Sn2Ru2LaSc (P4mm, no. 99) by r²SCAN+SOC → electronic density of states near the Fermi level (within about 0.2 eV) 0.543 states/eV per atom
SnCu2Mg (P4/mmm, no. 123) by WC (remark: doubtful) → mean Fermi velocity ⟨v_F⟩ 10.36 10⁵ m/s
lithium oxide (Fm-3m, no. 225), +2.4% biaxial strain in the (110) plane by r²SCAN+D3(BJ)-ATM → ε(0) 7 [measured: Li2O (Fm-3m): static permittivity = 8.06 (by infrared reflectivity, on a single crystal)]
SrAuGe3 (I4mm), on the lattice of SrAuSn3 by DFT-PBEsol (remark: doubtful) → electron-phonon resistivity at 300 K 97 μΩ cm
AuCaSb (P63mc, no. 186), -2.4% uniaxial strain along [1-100] by PET-OMat-S (machine-learned potential) (remark: without LO-TO splitting) → ω_max(Γ) 190 cm⁻¹
Zn3HgCd2O6 (P3m1, no. 156) by MACE-MPA-0 (machine-learned potential) (remark: without LO-TO splitting) → ω_max(Γ) 536 cm⁻¹
spinel zinc gallate (Fd-3m, no. 227), +1.5% uniaxial strain along [110] by GFN1-xTB (tight binding) → min. optical phonon freq. at Γ (imag. as negative) 60.58 cm⁻¹
monoclinic yttrium niobate by evGW0@r²SCAN → calculated energy band gap 5.7 eV [measured: band gap = 4.55 eV (monoclinic fergusonite, powder, UV-vis diffuse reflectance)]